We ran DFT-PBEsol on In2Se5 [I4/m] and found that its low-frequency dielectric constant is 22. When In₂Ga₃AsP₄ [Imm2] is calculated with DFT-r2SCAN, the lowest zone-centre optic mode frequency (negative when imaginary) is 54.61 cm^-1, the direction-averaged lattice contribution to the thermal conductivity at room temperature is 26.13 W/mK and the directionally averaged lattice thermal conductivity at room temperature without isotope scattering is 26.61 W/mK. We ran DFT (LDA) on TaPt₂Cu [Pmmm] and found that its electronic density of states near the Fermi level (within about 0.2 eV) is 0.471 states/eV per atom and its Fermi-surface average of v_F is 5.865 10⁵ m/s. As measured, SrH4O2Cl2 (C2/c) has a formation enthalpy of -1438 kJ/mol, or -1.656 eV/atom (298 K). When SrH4O2Cl2 [C2/m] is calculated with vdW-DF-C09, the E_form is -1.7 eV/atom. We ran SevenNet-l3i5 (machine-learned potential) on Nb₁₀CoRh [C2/m] and found that its Θ_D (elastic) is 216.3 K. We ran DFT-r2SCAN on Pb₂Fe₂OS₂F₂ [I4/mmm] (at p = 2 GPa) and found that its cell length a is 3.974 Å, its c-axis lattice parameter is 18.36 Å, its D_calc is 7.381 g/cm3, its average nearest-neighbor distance is 2.352 Å, its shortest Fe nearest-neighbour distance is 1.987 Å and its longest Fe–X distance (X = first-shell neighbor) is 1.987 Å. We ran optB86b-vdW on HfSn₂S₄Se₂ [P3̄m1] and found that its calculated electronic band gap is 0.6 eV. When BaLuAgSe₃ [Cmcm] is calculated with GAM, the hole conductivity effective mass (directional harmonic mean) is 0.448 mₑ. We ran DFT-PBEsol on FeMn₃Al₄ [P4/mmm] (remark: doubtful: it relaxed to a cell whose proportions differ from the given one's by over 8%) and found that its c13 is 136.2 GPa, its c33 is 153.8 GPa, its c44 is 138.5 GPa, its maximum site-projected spin moment is 2.036 μ_B, its Hill-averaged Poisson ratio is 0.278 and its longitudinal sound velocity v_l (polycrystalline) is 6.866 km s⁻¹. We ran HSEsol on MnPd₅ [P6̄2m] (remark: not the ground state) and found that its net spin moment is 1.0 μ_B/atom. When PtPdSi [F4̄3m] is calculated with DFT-PBEsol, the cell volume per atom is 15 Å³ per atom. We ran GFN1-xTB (tight binding) on ordered In₀.₈Al₀.₂N [Imm2] (uniaxial ε_[010] = +2.4%, ε_⊥ = 0) and found that its lowest zone-centre optic mode frequency (negative when imaginary) is 62.02 cm^-1. When CdZn₄Al₂ [C2/m] is calculated with DFT-HSE06, the calculated electronic band gap is 0.0 eV. We ran HSE12s+SOC on CaAu₅Zn [I4̄m2] and found that its calculated electronic band gap is 0.0 eV. We ran DFT-HSE06 on CdZn2SSe2 [Imm2] and found that its cell length a is 4.067 Å, its b is 12.15 Å, its c-axis lattice parameter is 5.786 Å, its D_calc is 5.030 g/cm3, its average nearest-neighbor distance is 2.423 Å and its mean interatomic distance between zinc and its 4 nearest neighbouring atoms is 2.443 Å. We ran PBEsol+SOC on CdAg₅ [F4̄3m] and found that its electronic density of states near the Fermi level (within about 0.2 eV) is 0.354 states/eV per atom. When Lu2NSeF [C2/m] is calculated with DFT-PBEsol, the shear sound speed (polycrystalline) is 2.172 km s⁻¹ and the Θ_D (elastic) is 280.1 K. When Sr₂CP₂BrI [Cm] is calculated with G0W0+BSE, the binding energy of the first direct exciton is 0.934 eV and the E_opt (first bright exciton) is 2.647 eV. When beta-Ag₂CdI₄ [I4̄2m] is calculated with HISS, the calculated lowest direct bandgap is 3.398 eV. In experiments on CdO (Fm-3m), the volume is 12.95 Å³/atom (diffraction). We ran DFT (LDA) on CdO [Cmc2₁] and found that its cell volume per atom is 16 Å³ per atom. When Zr₂TiSSe₅ [Cm] (at p = 1 GPa) is calculated with rVV10, the electronic density of states near the Fermi level (within about 0.2 eV) is 0.146 states/eV per atom. We ran MACE-MPA-0+D3(BJ) (machine-learned potential) on YNbSe₄ [I4₁/a] and found that its E_form is -1.0 eV/atom. Experiment gives AgCl (Fm-3m) a volume of 21.33 Å³/atom (diffraction). We ran DFT-PBEsol on AgCl [P4₂/mnm] and found that its cell volume per atom is 27 Å³ per atom. We ran DFT-r2SCAN on NbPt₂ [Fd3̄m] (lattice fixed to that of NbCo₂) and found that its electronic density of states near the Fermi level (within about 0.2 eV) is 0.765 states/eV per atom.